First-principles data

## MoWVSe6 (Cm)
vdW-DF2 results
remark: doubtful: it includes the strain energy of another functional's geometry
ΔEf: -0.44 eV/atom

## RaBiO2I (Cmcm)
PBEsol results
lowest zone-centre optic mode frequency (negative when imaginary): 54.92 cm⁻¹

## FrTlCl3, (110) film, about 8 Å thick, with Br for the outermost Cl
HSEsol results
calculated lowest direct band-gap energy E_dir: 2.640 eV

## GeSnS2Te2 (C2/m)
rev-vdW-DF2 results
cell volume per atom: 25.6 Å³/atom

## Co (cobalt), (0001)-cut slab, ~15 Å thick, outermost Co replaced by Fe
r2SCAN results
magnetization M: 1.90 Bohr magnetons per atom

## CoAgAl2 (10-10) surface (P-3m1), 9.8 Å thick film
r2SCAN results
workfunction: 4.31 eV

## Te2As2S (P-1), 2D slab, 1L
r2SCAN+D3(BJ) results
ΔEf: 0.05 eV/atom

## Hf3TiSe8 (R-3m), sheet, 1 layer
HSE06+D3 results
calculated lowest direct band-gap energy E_dir: 0.891 eV

## AlGaTe5 (Cmc2_1)
SCAN results
remark: doubtful: it includes the strain energy of another functional's geometry
mixing enthalpy with respect to Cmc21 Ga2Te5 and Cmc21 Al2Te5: -0.561 meV per atom

## Zr5SnGe2 (Fmmm)
HSE12s results
N(E) within ~0.4 eV of EF: 0.782 states/eV per atom

## Ir2NiO6 (P42/mnm), (001) surface, 9.2 Å film
PBEsol results
average nearest-neighbor distance: 1.876 Å
film thickness (nucleus to nucleus): 7.926 Å
shortest interatomic distance: 1.821 Å

## Li2RaGeTe3Se (Cm)
HSE06 results
mixing enthalpy with respect to I-42m Li2RaGeSe4 and I-42m Li2RaGeTe4: 9.679 meV per atom

## rhombohedral lanthanum aluminate
PBEsol results
lattice constant a: 5.353 Å
lattice parameter c: 13.05 Å
experiment: a = 3.79 Å (rhombohedrally distorted perovskite, pseudo-cubic cell)

## Zr2VCo3 (10-10) surface (P6_3/mmc), 4.3 Å thick film
r2SCAN results
remark: doubtful
γ_surf: 2.26 J m-2

## Pd2AgCuIn (11-20) surface (R3m), 7.2 Å thick film
N12 results
remark: doubtful
N(E) within ~0.2 eV of EF: 0.481 states/eV per atom

## HgS (mercury sulfide) (Pnma)
rev-vdW-DF2 results
incompressibility: 23 GPa
experiment: HgS (P3221): bulk modulus = 19.4 GPa (powder, high-pressure X-ray diffraction to 20 GPa)